Calculated properties

DFT (PBEsol) gives Al₃V₃N₈ [Pm, No. 6] a lattice constant a of 7.570 Å, a lattice constant b of 3.156 Å and a lattice constant c of 7.896 Å.

r2SCAN+D3(BJ) predicts that GaInO₃ [R-3, No. 148] has an energy of formation of -2.0 eV per atom.

DFT (PBEsol) gives Zn₄Te₃Se [P-43m, No. 215] a lattice constant a of 5.964 Å, a density of 5.662 g/cm³, a mean distance to the nearest neighbour of 2.535 Å and a mean distance from Te to its 4 nearest neighbours of 2.616 Å.

PBE+rVV10L predicts that a Ga₂AlSbAs₂(100) slab [Imm2, No. 44] (thickness t = 8.3 Å) (remark: doubtful: it includes the strain energy of another functional's geometry) has a surface energy of 0.7 J/m².

EAM (force field) gives a Fe(001) slab [Fm-3m, No. 225] (thickness t = 18.7 Å) a surface energy of 1.6 J/m². Experimentally, Fe (phase not stated) has a mean surface energy of 2 J/m² (solid, at elevated temperature).

PBE+D3(BJ) gives a 2D slab of HfTe₂ [P-3m1, No. 164] (3-layer stack) a density of states within about 0.2 eV of the Fermi level of 0.275 states/eV per atom.

HSEsol predicts that an Al₅P₃As₂(100) slab [Imm2, No. 44] (thickness t = 7.9 Å) has an ionization potential of 6.1 eV.

HSEsol predicts that a neutral Cl-site vacancy in K₂PdCl₄ [P4/mmm, No. 123] (28-atom supercell at +0.75% (001) epitaxial strain) has a calculated gap between filled and empty levels of 1.845 eV, a net spin moment of the cell of 1 μB and a largest spin moment on one atom of 0.683 μB.

DFT (PBEsol) gives Sn₂CGe [R3m, No. 160] a lattice constant a of 3.901 Å and a lattice constant c of 19.84 Å.

DFT (PBEsol) gives Al substituting for Fe (next to 6 Fe and 5 Ge) in Fe3Ge2 [P-6m2] (11.1% Al) a density of states within about 0.4 eV of the Fermi level of 0.812 states/eV per atom, a spin polarisation near the Fermi level of -35.92 %, a net spin moment of the cell of 11.99 μB and a largest spin moment on one atom of 1.786 μB.

DFT (r2SCAN) gives HfZrSiGeO8 [I-4] a hole mass (harmonic mean over directions) of 1.522 m_e and an energy of mixing from HfZrGe2O8 and HfZrSi2O8 in the I-4 structure of 4.806 meV/atom.

DFT (r2SCAN) gives Cd₂SSe [P6₃mc, No. 186] a volume of 27 Å³ per atom.

DFT (PBEsol) predicts that the (001) surface of lautite (CuAsS) [Pnma, No. 62] (thickness t = 5.4 Å) has a density of states within about 0.2 eV of the Fermi level of 0.300 states/eV per atom.

DFT (r2SCAN) predicts that wilkmanite (Ni₃Se₄) has a lattice constant a of 12.07 Å, a lattice constant b of 3.625 Å, a lattice constant c of 6.146 Å and a β of the conventional cell of 120.1 °. As measured, it has a = 12.15 Å (powder, diffraction, on the paper's own axes).

DFT (LDA) gives a Mg₂LaNi(001) slab [Cmcm, No. 63] (thickness t = 16.5 Å) a work function of 3.4 eV.

PBE+D3(BJ) predicts that Ge₂N₂O [Cmc2₁, No. 36] has a calculated band gap of 2.6 eV.

HSE06@PBE gives a K₂PtC₂(11-20) slab [P-3m1, No. 164] (thickness t = 10.2 Å) a calculated smallest direct gap of 1.481 eV.

SevenNet-0 (machine-learned potential) predicts that a neutral H interstitial in MoVS2Se2 [P3m1] (24-atom cell, from the pure elements) (remark: doubtful: it includes the strain energy of another functional's geometry) has a defect formation energy of 1.2 eV.

HSE06@PBE gives a 2D slab of Ga₂TeSe [P6₃mc, No. 186] (3-layer stack) (remark: doubtful) an ionization potential of 5.8 eV.

DFT (PBEsol) predicts that a Pt₂GeSi(010) slab [Pmc2₁, No. 26] (thickness t = 18.1 Å) has a work function of 4.7 eV.

DFT (PBE) gives Sb substituting for Sn in a sheet of ZrSnSe₄ (substitution level 1/6) a work function of 6.0 eV.

MACE-MPA-0 (machine-learned potential) predicts that a MgGdGa(10-10) slab [P-62m, No. 189] (thickness t = 6.3 Å) has a surface energy of 1.2 J/m².

DFT (LDA) predicts that a neutral Ni-site vacancy in TiNiSi₂ [P4/mmm, No. 123] (32-atom simulation cell) has a density of states within about 0.4 eV of the Fermi level of 0.461 states/eV per atom.

DFT (PBE) gives Rb substituting for K in KScO₂ [R-3m, No. 166] (substitution level 1/7) a calculated widest gap near the Fermi level of 3.687 eV and a calculated gap between filled and empty levels of 3.687 eV.

DFT (PBE) predicts that a sheet of Zr2N2ClBr has a calculated widest gap near the Fermi level of 1.782 eV and a calculated gap between filled and empty levels of 1.782 eV.

PBE+D3(BJ) gives a MgGeAs₂(010) slab [Pna2₁, No. 33] (thickness t = 12.6 Å) (remark: doubtful: it includes the strain energy of another functional's geometry) a surface energy of 0.7 J/m².

HSE06@PBE predicts that a sheet of MgCdCl4 [C2/m] (1 layer) has a calculated smallest direct gap of 5.612 eV.

MS2 gives a Si₂GeSn(11-20) slab [R3m, No. 160] (6.2 Å slab, dangling bonds saturated with H) an ionization potential of 5.0 eV.

HSEsol predicts that a SrCd₂As₂(0001) slab [P-3m1, No. 164] (thickness t = 7.3 Å) has an ionization potential of 4.6 eV.

GFN1-xTB (tight binding) gives a neutral N interstitial defect in 2H-NbS₂ (24-atom simulation cell) (remark: doubtful: it relaxed to a cell whose proportions differ from the given one's by over 8%) a density of states within about 0.4 eV of the Fermi level of 0.723 states/eV per atom.

DFT (PBE) gives Nb₃CN₂ [P-6m2, No. 187] a lowest optical phonon at the zone centre (negative if imaginary) of 153.2 cm⁻¹.

MEAM (force field) predicts that a CoCu₂(100) slab [C2/m, No. 12] (thickness t = 18.4 Å) has a surface energy of 1.5 J/m².